Compound	Space group	System	Theory	Remark	Result	experiment
(001)-oriented NiSb₂ surface	#205	9.3 Å film	GGA-PBEsol	-	work function 4.29 eV	-
(110)-oriented NiWTi₂ surface	#123	10.9 Å film	r2SCAN+rVV10	-	N(E) within ~0.2 eV of EF 1.095 states/eV per atom	-
BaGe₇P₁₂	#148	germanium-site antimony (6-fold site), 1 in 14	r²SCAN	-	a-axis length 12.82 angstrom; c-axis length 9.322 angstrom; average distance from the dopant site to its 6 nearest neighbors 2.746 angstrom; relative variation of the volume per atom 1.340 %	-
CuInCrS4	Imma	Ag substituting for Cu, 1 in 4	r²SCAN	-	a-axis length 7.122 angstrom; lattice parameter b 7.364 angstrom; c-axis length 10.35 angstrom; average distance from the dopant site to its 4 nearest neighbors 2.461 angstrom; relative variation of the volume per atom 2.142 %	-
RbAu2PSe4	I222	-	PET-OMAD-S (machine-learned potential)	-	bulk modulus B0 19 GPa	-
TaPtTe5	Cmcm	-	SOGGA	-	N(E) within ~0.4 eV of EF 0.279 states/eV per atom	-
InCoIrSc	#216	-	GGA-PBEsol	-	N(E) within ~0.4 eV of EF 0.448 states/eV per atom	-
(0001)-oriented α-Co surface	#194	17.9 Å film	PET-OMat-S (machine-learned potential)	-	surface energy per unit area 2.11 J/m²	Co (β (HCP), P63/mmc): mean surface energy 2.1 J/m²
MoNb₂Ta₂P₅	#187	tantalum-site lead, 1 in 6	r2SCAN-L	-	N(E) within ~0.4 eV of EF 0.365 states/eV per atom	-
Zn₄LaMg₂	#139	-	PBEsol+D3(BJ)	doubtful	N(E) within ~0.2 eV of EF 0.444 states/eV per atom	-
Ba2Mg3Ag	R-3m	neutral Ag vacancy, 24-atom cell	GGA-PBEsol	-	N(E) within ~0.4 eV of EF 0.895 states/eV per atom	-
Al₅CoNb	#123	neutral aluminum vacancy (11-fold site), 28-atom cell, from the pure elements	HSE	doubtful: it includes the strain energy of another functional's geometry	defect formation energy 1.56 eV	-
FeHfB₄	#65	boron-site sulfur (site 2 of 3), 1 in 16	r²SCAN	-	N(E) within ~0.4 eV of EF 0.350 states/eV per atom	-
(010)-oriented In₃BiSe₆ surface	#11	8.3 Å film	r²SCAN	-	mean distance to the closest neighbouring atom 2.601 angstrom; height difference between the highest and lowest nuclei in the film 8.392 angstrom; minimum interatomic distance 2.515 angstrom	-
SnIn₄Zn₃Ba₂	#115	-	optB88-vdW	-	N(E) within ~0.4 eV of EF 0.395 states/eV per atom	-
wolframite WNiO₄	-	-	ωB97X	not the ground state	computed largest energy gap near the Fermi level 8.344 eV; computed highest occupied to lowest unoccupied eigenvalue gap 8.344 eV; maximum spin magnetic moment on a single atom 1.737 μB	band gap 2.97 eV (wolframite), ordered moment 2.25 μB (for Ni, by neutron diffraction, on a single crystal)
Sc3NO3	P21/m	(010) surface, 4.7 Å film	HSE12	-	computed band gap 3.70 eV	-
(001)-oriented Pt₈Ge surface	#139	7.9 Å film	HSE	doubtful: it includes the strain energy of another functional's geometry	surface energy per unit area 1.78 J/m²	-
CdI2-type HfSe₂	-	hafnium-site tellurium, 25% Te	HSE	-	computed largest energy gap near the Fermi level 1.582 eV; computed highest occupied to lowest unoccupied eigenvalue gap 1.582 eV	undoped HfSe2 (P-3m1): band gap 1.1 eV
(010)-oriented Ir₃ZrMg₂ surface	#65	6.7 Å film	r²SCAN	-	work function 4.53 eV	-
MgLuAlO4	R3m	neutral O vacancy (next to 1 Al and 3 Mg), 28-atom cell	HISS	-	computed largest energy gap near the Fermi level 3.510 eV; computed highest occupied to lowest unoccupied eigenvalue gap 3.510 eV	-
(100)-oriented SnVO₄ surface	#109	9.8 Å film	HSE	-	N(E) within ~0.2 eV of EF 0.114 states/eV per atom; spin polarization around the Fermi energy 100 %; maximum spin magnetic moment on a single atom 1.573 μB	-
(100)-oriented Al₆AsSb₅ surface	#5	12.9 Å film	mBEEF	-	electron affinity χ 4.29 eV	-
YScCu	P4/nmm	-	r²SCAN	-	V/N 22.7 Å³ per atom	-